Ga5Al3Sb7As (Pm, monoclinic) by PBEsol → mean atomic volume 28.0 A^3/atom
potassium hexafluoroaurate(V) (KAuF6) (R-3m, rhombohedral) by HSE06 → mean atomic volume 16.3 A^3/atom; vs observed: volume = 14.83 Å³/atom (diffraction)
dihafnium sulfide (Hf2S) (P63/mmc, hexagonal) by LDA → mean atomic volume 18.4 A^3/atom
double perovskite K2LiAlH6 by r2SCAN+D3(BJ)-ATM → mean atomic volume 11.5 A^3/atom
InGa4As2Sb3 (R3m, rhombohedral), -0.75% [0001] uniaxial strain by r²SCAN → mean atomic volume 27.4 A^3/atom
Nb6TaZn (I4/mmm) by HSE06 → mean atomic volume 17.6 A^3/atom
MgGeAs2 (I-42d), at 4.5 GPa by MS-PBEl → mean atomic volume 23.5 A^3/atom
LaGa2Sb (P4/mmm, tetragonal) by r2SCAN+SOC → mean atomic volume 24.2 A^3/atom
Hf2SnS5Te (P1) by r2SCAN+D3(BJ) → mean atomic volume 24.9 A^3/atom
Cd3SbBrCl2 (Pm, monoclinic) by MACE-MPA-0 (machine-learned potential) → mean atomic volume 36.1 A^3/atom
IrSi2 (Pnnm) by PBEsol → mean atomic volume 15.4 A^3/atom
ScSeF (P63/mmc, hexagonal) by r²SCAN → mean atomic volume 15.9 A^3/atom
Ba2CuAu (P63/mmc), +0.75% uniaxial strain along [1-100] by LDA → mean atomic volume 34.1 A^3/atom
AgRu7 (P4/mmm, tetragonal) by GFN1-xTB (tight binding) → mean atomic volume 14.7 A^3/atom
Ti3Te2Se (R32, rhombohedral) by PBEsol → mean atomic volume 19.1 A^3/atom
MgHg2ZnO4 (Cm, monoclinic) by r²SCAN → mean atomic volume 14.3 A^3/atom
SiGe3O8 (P-4, tetragonal), +2.4% (001) biaxial strain by HSE06 → mean atomic volume 16.6 A^3/atom
Hf2RhCu3 (P4mm, tetragonal), at p = 8 GPa by PET-OMat-S (machine-learned potential) → mean atomic volume 14.7 A^3/atom
CsNa2RhCl6 (R-3, rhombohedral), at p = 8 GPa by PET-MAD-S 1.6 (machine-learned potential) → mean atomic volume 22.2 A^3/atom
platinum monosulfide (PtS) (P42/m, tetragonal) by LDA → mean atomic volume 16.6 A^3/atom; vs observed: PtS (P42/mmc): volume = 18.36 Å³/atom (diffraction)
HfTiTe4 (Imm2, orthorhombic) by r²SCAN → mean atomic volume 30.6 A^3/atom
Al3NPAs (Imm2, orthorhombic) by PET-MAD-S 1.6 (machine-learned potential) → mean atomic volume 17.2 A^3/atom
Sn4SiGe3 (P3m1) by optB88-vdW → mean atomic volume 30.0 A^3/atom
CuSi2 (P4/mmm, tetragonal) by WC → mean atomic volume 13.9 A^3/atom
BaMgPF (P4/nmm, tetragonal) by PBEsol → mean atomic volume 21.5 A^3/atom
Cs2CuAgPo2 (P-4m2, tetragonal) by r2SCAN+D3(BJ)-ATM → mean atomic volume 35.8 A^3/atom
cubic disodium sulfide by LDA → mean atomic volume 21.7 A^3/atom; vs observed: volume = 23.39 Å³/atom (diffraction)
Sc3Zr (Pmm2) by PET-OMAD-S (machine-learned potential) → mean atomic volume 23.1 A^3/atom
Ga4P3Sb (I-42m, tetragonal) by GFN1-xTB (tight binding) → mean atomic volume 23.8 A^3/atom
InGa3P3Sb (P3m1, trigonal) by r2SCAN+rVV10+SOC → mean atomic volume 23.4 A^3/atom
Mo4SiCN2 (Pmm2, orthorhombic) by rMS-RPBEl → mean atomic volume 11.4 A^3/atom
DyRu2P2 (I4/mmm, tetragonal) by HSE06 → mean atomic volume 15.3 A^3/atom